Calculated properties

* ordered In0.5Ga0.5N (P3m1): HSEsol calculated energy gap 1.28 eV; vs expt.: In0.5Ga0.5N (alloy, wurtzite, P63mc): band gap = 1.75 eV (film, 295 K, optical absorption)
* W3CrO12 (Pmm2): GGA-PBEsol density 6.128 g cm⁻³, avg. NN distance rNN 1.773 angstrom, lattice parameter a 5.207 angstrom, lattice parameter b 10.42 angstrom, c 3.972 angstrom, average of the 5 shortest interatomic distances from the Cr site 1.744 angstrom
* MoRe (Cmmm): PET-OMAD-S (machine-learned potential) E_f 0.10 eV per atom
* Nb3V3As2 (R32), [11-20] axis strained uniaxially by +0.8%: GGA-PBE mean transverse normal strain -0.238 %